We ran CAM-B3LYP on tetragonal Pt₂SSe (P4̄m2, no. 115) and found that its theoretical maximum gap around the Fermi energy is 4.058 eV and its theoretical HOMO-LUMO gap is 4.058 eV.
We ran hybrid DFT (HSE06) on Cuᵢ⁰ in cubic calcium titanium oxide (Ca₆TiO₈) (Fm3̄m, no. 225) (30-atom simulation cell) (remark: doubtful: a missing or small moment may come from starting with too little spin, or none) and found that its theoretical maximum gap around the Fermi energy is 2.930 eV, its theoretical HOMO-LUMO gap is 0.000 eV, its total spin magnetic moment of the cell is 0.000 Bohr magnetons and its max. atomic spin moment m_s is 0.000 Bohr magnetons.
We ran AM05 on Ge_{O} (4-fold site) in orthorhombic calcium gallium oxide (Ca₂Ga₂O₅) (Ima2, no. 46) (sublattice concentration 1/20) and found that its theoretical maximum gap around the Fermi energy is 0.557 eV and its theoretical HOMO-LUMO gap is 0.557 eV.
When triclinic In₂PSb (P1, no. 1) is calculated with r²SCANh, the theoretical maximum gap around the Fermi energy is 0.772 eV and the theoretical HOMO-LUMO gap is 0.772 eV.
When Sb_{Zn} in monoclinic ZnSr₂TeO₆ (C2/m, no. 12) (sublattice concentration 1/4) is calculated with DFT-PBEsol, the theoretical maximum gap around the Fermi energy is 0.681 eV and the theoretical HOMO-LUMO gap is 0.000 eV. Measurements on undoped ZnSr2TeO6 (C2/m) find a band gap of 4.14 eV (powder, 298 K, diffuse reflectance).
When Pt substituting for Ge in ilmenite-type ZnGeO3 (R-3) (1 in 8) is calculated with hybrid DFT (HSE06), the theoretical maximum gap around the Fermi energy is 3.871 eV and the theoretical HOMO-LUMO gap is 3.871 eV.
We ran TASK on Cl_{N} (site 3 of 3) in monoclinic Y₂C₃N₆ (C2/m, no. 12) (8.33% Cl doping) and found that its theoretical maximum gap around the Fermi energy is 4.392 eV and its theoretical HOMO-LUMO gap is 4.392 eV.
We ran DD-RSH-CAM on Ca_{Sr} (6-fold site) in tetragonal Sr₃SiO₅ (P4/ncc, no. 130) (sublattice concentration 1/12) and found that its theoretical maximum gap around the Fermi energy is 7.361 eV and its theoretical HOMO-LUMO gap is 7.361 eV.
We ran hybrid DFT (HSE06) on As_{S} (site 3 of 3) in triclinic Ag₂SrGeS₃Se (P1, no. 1) (sublattice concentration 1/12) and found that its theoretical maximum gap around the Fermi energy is 1.083 eV and its theoretical HOMO-LUMO gap is 0.000 eV.
We ran hybrid DFT (HSE06) on In6GaSb7 (P1) and found that its theoretical maximum gap around the Fermi energy is 0.282 eV and its theoretical HOMO-LUMO gap is 0.282 eV.
We ran hybrid DFT (HSE06) on rhombohedral gallium aluminum sulfide (GaAlS₃) (R32, no. 155) and found that its theoretical maximum gap around the Fermi energy is 2.307 eV and its theoretical HOMO-LUMO gap is 2.307 eV.
We ran GW (G0W0@r²SCAN) on rhombohedral Zn₃Hg₂S₃Se₂ (R3m, no. 160) and found that its theoretical maximum gap around the Fermi energy is 0.604 eV and its theoretical HOMO-LUMO gap is 0.604 eV.